Computed values

PBE run on In5GaPSbAs4 in Cm finished: E_form = -0.21 eV atom⁻¹
PBE run on Sr2Hf2Pb2Bi in Cc finished: E_form = -0.24 eV atom⁻¹
PET-OMAD-S (machine-learned potential) run on In2Al3GaN6 in Cm finished: E_form = -0.81 eV atom⁻¹
r2SCAN run on ScAlO3 in Imma finished: E_form = -3.54 eV atom⁻¹
SCAN run on ordered Cd0.6Zn0.4Te in Imm2 (remark: doubtful: it includes the strain energy of another functional's geometry) finished: E_form = -0.47 eV atom⁻¹
r2SCAN run on GeSb2Se2Te2 in R3m (remark: doubtful: it includes the strain energy of another functional's geometry) finished: E_form = -0.12 eV atom⁻¹
r2SCAN run on Pb4HfNbTi2O12 in Amm2 finished: E_form = -2.50 eV atom⁻¹
LDA run on ordered PbSi1.5Ge2.5 in Imm2 finished: E_form = 0.14 eV atom⁻¹
r2SCAN run on MoTe2 in P21/m (remark: doubtful: it includes the strain energy of another functional's geometry) finished: E_form = -0.26 eV atom⁻¹ [expt.: formation enthalpy -84 kJ/mol, or -0.2902 eV/atom (powder, 298.15 K, quoted from O'Hare and Hope)]
SCAN run on CoNi4AlSi4 in Cmmm (remark: doubtful: it includes the strain energy of another functional's geometry) finished: E_form = -0.44 eV atom⁻¹
PBE run on rock-salt CdO finished: E_form = -1.00 eV atom⁻¹ [expt.: formation enthalpy -61.7 kcal/mol (monteponite, 298 K)]
PBEsol run on RuPd2NiSi8 in Cm finished: E_form = -0.38 eV atom⁻¹